r2SCAN run on Al2O13V4 in P-1, #2 finished: bulk modulus = 67 GPa
r2SCAN run on C54 Si2Ti in Fddd, #70 finished: bulk modulus = 149 GPa [measured: bulk modulus 148.9 GPa (single crystal, Hill average of Nakamura's measured elastic constants)]
r2SCAN run on Mn31N32Re in Pm-3m, #221 finished: bulk modulus = 210 GPa
r2SCAN run on CsDyZnSe3 in Cmcm finished: bulk modulus = 27 GPa
r2SCAN run on P3SiW in P-3m1, #164 finished: bulk modulus = 47 GPa
r2SCAN run on Al4Fe3N5 in C222, #21 finished: bulk modulus = 180 GPa
r2SCAN run on Al3CuP2Se2 in P-4m2, #115 finished: bulk modulus = 81 GPa
r2SCAN run on Sc8Ti7N14 in R-3m finished: bulk modulus = 235 GPa
r2SCAN+U run on LiGdMg2Mo6O16 in P3m1 finished: bulk modulus = 149 GPa
r2SCAN run on BaCaIr4 in P-3m1, #164 finished: bulk modulus = 158 GPa
r2SCAN run on Ba3O9Ta2Zn in P-3m1, #164 finished: bulk modulus = 152 GPa
r2SCAN+U run on Al7MgMo8O24 in P1, #1 finished: bulk modulus = 129 GPa
r2SCAN run on LiNiScSn in F-43m, #216 finished: bulk modulus = 99 GPa
r2SCAN run on O7S3 in P1, #1 finished: bulk modulus = 6 GPa
PBEsol run on Bi4Cs3KO24Ra4Te4 in P-42m, #111 finished: bulk modulus = 113 GPa
r2SCAN+U run on AlMn2O8Sc3 in P4332, #212 finished: bulk modulus = 166 GPa
r2SCAN+rVV10 run on hexagonal Ge2Sb2Te5 finished: bulk modulus = 35 GPa [measured: bulk modulus 44 GPa (trigonal, Birch-Murnaghan fit)]
r2SCAN run on Al16Mg8O31 in R3m, #160 finished: bulk modulus = 192 GPa
r2SCAN run on Ni8P24Sn in Pm-3, #200 finished: bulk modulus = 125 GPa
LDA run on GaRu3 in Pmma, #51 finished: bulk modulus = 297 GPa
r2SCAN+rVV10 run on AgInTe2 in P-4m2 finished: bulk modulus = 45 GPa [measured: AgInTe2 (I-42d): bulk modulus 34.01 GPa (powder)]
r2SCAN run on AsBa6Bi3Ca2Se2 in C2, #5 finished: bulk modulus = 24 GPa
r2SCAN run on Sc5Pt26Te10 in I-4 finished: bulk modulus = 46 GPa
r2SCAN run on LaPdGa in Pnma finished: bulk modulus = 84 GPa